orthorhombic caesium lead bromide / DFT-PBEsol / unit cell dimension a 9.689 Å / unit cell dimension b 4.548 Å / c-axis lattice parameter 16.67 Å / theoretical density 5.243 g/cm³ / mean nearest-neighbor separation 3.087 Å / d_min(Pb–any atom) 2.859 Å [experiment: a = 5.874 Å (perovskite, on the paper's own axes), density 4.87 g/cm³ (orthorhombic, 300 K)]
FeNbO6Pb2 (No. 123) / DFT-PBEsol / unit cell dimension a 3.954 Å / theoretical density 8.855 g/cm³ / mean nearest-neighbor separation 2.105 Å / minimum first-shell distance around O 1.974 Å [experiment: PbNb0.5Fe0.5O3 (alloy, rhombohedral perovskite, R3m): density 8.47 g/cm³ (ceramic, 298 K, X-ray density, X-ray diffraction)]
příbramite (copper antimony diselenide), (001) in-plane biaxial strain of +1.5% / DFT (r2SCAN) / unit cell dimension a 6.488 Å / unit cell dimension b 4.053 Å / c-axis lattice parameter 14.84 Å / theoretical density 5.841 g/cm³ / mean nearest-neighbor separation 2.462 Å / minimum first-shell distance around Cu 2.409 Å
beta-quartz silicon(IV) oxide / DFT-PBE / unit cell dimension a 5.107 Å / c-axis lattice parameter 5.588 Å / theoretical density 2.372 g/cm³ / mean nearest-neighbor separation 1.623 Å [experiment: a = 5.038, c = 5.46 Å (high-quartz), density 2.53 g/cm³ (β-quartz, high-temperature phase)]
AlInSb2 (No. 216) / DFT-PBEsol / unit cell dimension a 12.67 Å / theoretical density 5.033 g/cm³ / mean nearest-neighbor separation 2.712 Å / d_min(In–any atom) 2.762 Å
LiNaSe4V2 (No. 10), +1.5% [001] uniaxial strain / DFT-PBEsol / unit cell dimension a 6.441 Å / unit cell dimension b 3.591 Å / c-axis lattice parameter 6.704 Å / theoretical density 4.795 g/cm³ / mean nearest-neighbor separation 2.611 Å / minimum first-shell distance around V 2.519 Å
AsGaInSb (No. 25) / DFT-PBE / unit cell dimension a 4.360 Å / unit cell dimension b 4.393 Å / c-axis lattice parameter 6.232 Å / theoretical density 5.303 g/cm³ / mean nearest-neighbor separation 2.627 Å
InO6Sr2Ta (No. 12) / DFT-PBE / unit cell dimension a 10.02 Å / unit cell dimension b 5.808 Å / c-axis lattice parameter 5.837 Å / theoretical density 6.792 g/cm³ / mean nearest-neighbor separation 2.123 Å / β angle of the conventional unit cell 125.3 degrees
MnSe (R-3m) / DFT-PBE / unit cell dimension a 3.823 Å / c-axis lattice parameter 9.323 Å / theoretical density 5.653 g/cm³ / mean nearest-neighbor separation 2.699 Å [experiment: MnSe (Fm-3m): density 5.55 g/cm³ (288 K)]
AlBP2 (No. 164) / PBE+D3(BJ) / unit cell dimension a 3.260 Å
LuTaO4 (P-4m2), at 10 GPa / DFT-PBEsol / unit cell dimension a 3.497 Å / c-axis lattice parameter 5.178 Å / theoretical density 11.01 g/cm³ / mean nearest-neighbor separation 2.066 Å / minimum first-shell distance around Ta 2.006 Å / maximum distance from Ta to its first-shell neighbors 2.006 Å [experiment: LuTaO4 (phase not stated) at ambient pressure: density 9.75 g/cm³]
cubic LaCoO3 (Pm-3m), at 10 GPa / DFT (r2SCAN) / unit cell dimension a 3.739 Å / theoretical density 7.810 g/cm³ / mean nearest-neighbor separation 2.024 Å / minimum first-shell distance around Co 1.869 Å / maximum distance from Co to its first-shell neighbors 1.869 Å / relative volume change -5.704 % [experiment: LaCoO3 (Pm-3m) at ambient pressure: a = 3.82 Å (diffraction); LaCoO3 (R-3c) at ambient pressure: density 7280 kg/m³ (298 K, theoretical density from lattice constants)]
GaInO3 (No. 12) / DFT (r2SCAN) / unit cell dimension a 11.26 Å / unit cell dimension b 3.146 Å / c-axis lattice parameter 6.756 Å / theoretical density 6.663 g/cm³ / mean nearest-neighbor separation 1.974 Å / β angle of the conventional unit cell 104.4 degrees
Al2Cu3Ir3 (No. 166) / DFT-PBE / unit cell dimension a 4.324 Å / c-axis lattice parameter 20.52 Å / theoretical density 12.31 g/cm³ / mean nearest-neighbor separation 2.539 Å
BiMnO6V (No. 102) / PBE+U / unit cell dimension a 4.823 Å / c-axis lattice parameter 9.435 Å